KAsOF4 (P21/c): calculated and measured properties

### Volume
| source | value | notes |
|---|---|---|
| r2SCAN | 14.17 Å³/atom | calculated |
| experiment | 14.38 Å³/atom | diffraction |